First-principles data

- PtS (P4_2/mmc), -1.5% biaxial strain in the (001) plane: GGA-PBEsol volume 18.0 Å³/atom; vs experimental value: unstrained PtS (P42/mmc): volume 18.36 Å³/atom (diffraction)
- TiCu2Al5 (I4/mmm): MACE-MPA-0 (machine-learned potential) formation energy -0.31 eV/atom
- ZrSe2O6 (P-3m1), +1.5% biaxial strain in the (0001) plane: HSE06+D3 (remark: doubtful: it relaxed to a cell whose proportions differ from the given one's by over 8%) theoretical smallest direct gap 5.589 eV, hole mass (harmonic mean over directions) 1.805 m_e, energy relative to the unstrained cell 3.966 meV/atom, mean in-plane stress, positive in tension 2.559 GPa
- TiRuRhB (F-43m): PET-OMat-S (machine-learned potential) (remark: without LO-TO splitting) highest zone-center phonon frequency 287 cm-1
- Au2ZnIn3 (Pn-3m), on the lattice of Au2Al3Zn: optB88-vdW (remark: doubtful) density of states within about 0.4 eV of the Fermi level 0.318 states/eV per atom
- RuPt4NiSi4 (Amm2), +1% uniaxial strain along [100], other dimensions held: N12 density of states within about 0.2 eV of the Fermi level 0.487 states/eV per atom
- CdMgSSe (R3m): GGA-PBEsol volume 25.3 Å³/atom
- C3H5AuClN (P21/m): G0W0+BSE binding energy of the lowest direct exciton 1.419 eV, energy of the lowest bright exciton 4.755 eV, refractive index at 589 nm with excitons 1.819
- Y2NbVO8 (I-4m2), +0.5% biaxial strain in the (110) plane: HSE theoretical smallest direct gap 5.015 eV, energy relative to the unstrained cell 0.325 meV/atom, mean in-plane stress, positive in tension 0.910 GPa
- Y4SiO8 (C2/m): GGA-PBEsol volume 13.5 Å³/atom
- Ca2Zn4AlGa3 (C222): r²SCAN density of states within about 0.2 eV of the Fermi level 0.310 states/eV per atom, shear modulus (Hill average) 36.45 GPa, Young's modulus (Hill average) 92.32 GPa, Poisson's ratio (Hill average) 0.266, longitudinal speed of sound in a polycrystal 4.735 km/s, transverse speed of sound in a polycrystal 2.672 km/s
- FeCoPt (P6_3/mmc), at 6 GPa: MACE-MPA-0 (machine-learned potential) volume 12.7 Å³/atom